compound; symmetry; functional; formation enthalpy [eV/atom]; observed
D03 Fe3Ga; -; revPBE; -0.08; -
InNbO4; P2/c; revTPSS; -2.24; -
orpiment (As2S3); P21/c; PBEsol; -0.14; formation enthalpy -85.8 kJ/mol (α, orpiment, 298.15 K)
tetragonal CoGa3; P42/mnm; r2SCAN+D3; -0.20; formation enthalpy -118 kJ/mol, or -0.305 eV per atom (give or take 0.023, by high-temperature direct synthesis calorimetry)
Ba2GaSe4; P21/c; rev-vdW-DF2; -1.48; -
monoclinic HfB2O5; P21/c; revPBE+D3; -2.74; -
tetragonal Rh2TiSn; I4/mmm; PBE; -0.72; -
Ni3B; Pnma; PBE+D3; -0.28; formation enthalpy -88.9 kJ/mol (orthorhombic, 298 K)
orthorhombic LaNi; Cmcm; vdW-DF2; -0.50; formation enthalpy -49.6 kJ/mol (298 K, high temperature calorimetry)
antifluorite Mg2Sn; Fm-3m; r2SCANh; -0.28; formation enthalpy -76.57 kJ/mol, or -0.2645 eV/atom (antifluorite, 300 K)
monoclinic CuMnO2; C2/m; LAK; -1.63; -
type-I clathrate K4Si23; -; HSEsol; -0.01; -
L12 YPd3; Pm-3m; RPBE; -0.85; formation enthalpy -316 kJ/mol, or -0.8188 eV/atom (direct synthesis calorimetry)
YAB (YAl3(BO3)4); R32; r2SCAN+D4; -3.12; -
rhombohedral GeTe; -; PBEsol; -0.10; formation enthalpy -33.4 kJ/mol (298 K)
monoclinic CsInTe2; C2/c; r2SCAN+D3; -0.92; -
cubic Lu2O3; Ia-3; PBE; -3.52; formation enthalpy -1879 kJ/mol (C-type (bcc), 298.15 K)
B20 MnSi; -; optB86b-vdW; -0.46; formation enthalpy -14.48 kcal/mol (298 K)
orthorhombic CsGdHgSe3; Cmcm; PBE0; -1.42; -
orthorhombic Bi2I4O13; P212121; PBE0; -0.48; -
cubic Laves phase TaCo2; -; OFR2; -0.22; -
MnGeP2 chalcopyrite; -; PBEsol; -0.02; -
triclinic KSbSe2; P-1; HSEsol; -0.75; -
KB6; Pm-3m; r2SCAN; -0.08; -
C16 Zr2Ni; -; PBE+D3; -0.35; formation enthalpy -112 kJ/mol (powder, calorimetry)
rhombohedral AgAsSe2; R-3m; optB88-vdW; -0.08; AgAsSe2 (phase not stated): formation enthalpy -54.4 kJ/mol (298 K, EMF)
rhombohedral CsYTe3O8; R-3; r2SCAN, corrected for spin-orbit coupling; -1.81; -
monoclinic LiNb3O8; P21/c; B3LYP; -2.91; -
C14 LaOs2; -; vdW-DF2; -0.21; -
tetragonal V5Ge3; I4/mcm; vdW-DF3-opt2; -0.38; formation enthalpy -331.8 kJ/mol (tetragonal, 298 K)
Ni3Ti-type ZrPd3; -; r2SCAN; -0.85; formation enthalpy -337.6 kJ/mol (powder, direct synthesis calorimetry)
wurtzite ZnS; -; rVV10; -0.86; ZnS (sphalerite, F-43m): formation enthalpy -205.98 kJ/mol (298.15 K)